Simulation summary

Compound & Symmetry & System & observed & Theory & Result \\
\hline
Ag1 Cd2 Fe1 O4 & P2/m & - & - & PBE & net spin moment 0.57 μ_B/atom \\
Au1 Mn2 Ni1 O4 & Pmmm & - & - & MACE-MPA-0 (machine-learned potential) & V/N 11.6 Å³ per atom \\
marcasite-type RuAs2 & Pnnm & +0.75% uniaxial strain along [010] & - & SevenNet-l3i5 (machine-learned potential) & lowest optical phonon frequency at Γ (imaginary shown as negative) 85.18 cm-1 \\
zinc-blende AlSb & - & - & volume = 28.86 Å³/atom (diffraction) & SCAN & V/N 29.4 Å³ per atom \\